Simulation summary

thulium orthophosphate [I4₁/amd, tetragonal] / HSE06 hybrid DFT (remark: 4f levels left out) / calculated minimum direct band gap: 8.13 eV / calculated electronic band gap Eg with SOC included: 8.13 eV
C-type lutetium pyrosilicate / HSE06 hybrid DFT / calculated minimum direct band gap: 6.52 eV; vs experiment: optical gap 7.15 eV (10 K, exciton peak in synchrotron VUV luminescence excitation)
Ga1 Na1 Te2 [I4/mcm, tetragonal] / HSE06 hybrid DFT / calculated minimum direct band gap: 1.09 eV / calculated electronic band gap Eg with SOC included: 0.82 eV
wolframite-type ScNbO4 [P2/c] / HSE06 hybrid DFT / calculated minimum direct band gap: 5.16 eV; vs experiment: band gap 4.8 eV (monoclinic wolframite-type, powder, UV-vis diffuse reflectance)
ordered CdGe₀.₅Si₀.₅P₂ [I4̄, tetragonal] / HSE06 hybrid DFT / calculated minimum direct band gap: 2.08 eV / calculated electronic band gap Eg with SOC included: 2.07 eV
Br1 Sc1 Te1 [Pmmn, orthorhombic] / HSE06 hybrid DFT / calculated minimum direct band gap: 1.32 eV / calculated electronic band gap Eg with SOC included: 1.10 eV
orthorhombic yttrium tungstate [Pbcn, orthorhombic] / HSE06 hybrid DFT / calculated minimum direct band gap: 6.27 eV / calculated electronic band gap Eg with SOC included: 6.21 eV / mass density: 4.24 g/cc / signed distance to the hull of all other phases (positive above): -62 meV atom⁻¹; vs experiment: density 4.4 g/cm³
defect chalcopyrite cadmium thiogallate / HSE06 hybrid DFT / calculated minimum direct band gap: 3.30 eV / calculated electronic band gap Eg with SOC included: 3.28 eV; vs experiment: smallest direct gap 3.25 eV (thiogallate, 300 K, forbidden transition, optical), band gap 3.4 eV (indirect, optical absorption)
Ge1 In2 S1 [I4̄2d, tetragonal] / HSE06 hybrid DFT / calculated minimum direct band gap: 0.62 eV
scheelite-type sodium perrhenate / HSE06 hybrid DFT / calculated minimum direct band gap: 5.05 eV / calculated electronic band gap Eg with SOC included: 5.00 eV
Mg6Se5S [C2/m] / HSE06 hybrid DFT / calculated minimum direct band gap: 2.91 eV / calculated electronic band gap Eg with SOC included: 2.66 eV
CdZn2Te3 [Cc] / HSE06+D3 / calculated minimum direct band gap: 2.13 eV / calculated electronic band gap Eg with SOC included: 1.83 eV / mass density: 5.90 g/cc / signed distance to the hull of all other phases (positive above): 6 meV atom⁻¹
La1 O4 Y1 [Cm, monoclinic] / HSE06 hybrid DFT / calculated minimum direct band gap: 5.55 eV / mass density: 5.75 g/cc / signed distance to the hull of all other phases (positive above): 43 meV atom⁻¹
Al2 Ge2 O7 [C2/c, monoclinic] / DFT (PBEsol) / calculated minimum direct band gap: 3.53 eV
Ca1 Mg1 S2 [R3̄m, rhombohedral] / r2SCAN+rVV10 / calculated minimum direct band gap: 4.16 eV
lanthanum triiodide [Cmcm, orthorhombic] / HSE06 hybrid DFT / calculated minimum direct band gap: 2.89 eV
Ga4 K2 O7 [P3̄1m, trigonal] / HSE06 hybrid DFT / calculated minimum direct band gap: 4.96 eV / calculated electronic band gap Eg with SOC included: 4.92 eV
Sr3Sn2O7 [Cmc21] / HSE06 hybrid DFT / calculated minimum direct band gap: 4.26 eV
In1 N4 P1 Zn2 [I4̄, tetragonal] / HSE06 hybrid DFT / calculated minimum direct band gap: 3.27 eV / mass density: 5.98 g/cc / signed distance to the hull of all other phases (positive above): 40 meV atom⁻¹
α-germanium monoselenide / HSE06 hybrid DFT / calculated minimum direct band gap: 1.36 eV / calculated electronic band gap Eg with SOC included: 1.33 eV; vs experiment: smallest direct gap 1.21 eV (orthorhombic layered, 300 K, photoreflectance), band gap 1.2 eV (optical)
Ga1 Li1 Se4 Sn1 [I4̄, tetragonal] / r2SCAN+rVV10 / calculated minimum direct band gap: 2.12 eV
Al1 B1 Mg2 O5 [Pbam, orthorhombic], no spin / r2SCAN meta-GGA / calculated minimum direct band gap: 5.56 eV
thallium calcium bromide [Cmcm, orthorhombic] / HSE06 hybrid DFT / calculated minimum direct band gap: 4.75 eV
BiRhSe [P213] / HSE06 hybrid DFT / calculated minimum direct band gap: 1.02 eV / calculated electronic band gap Eg with SOC included: 0.55 eV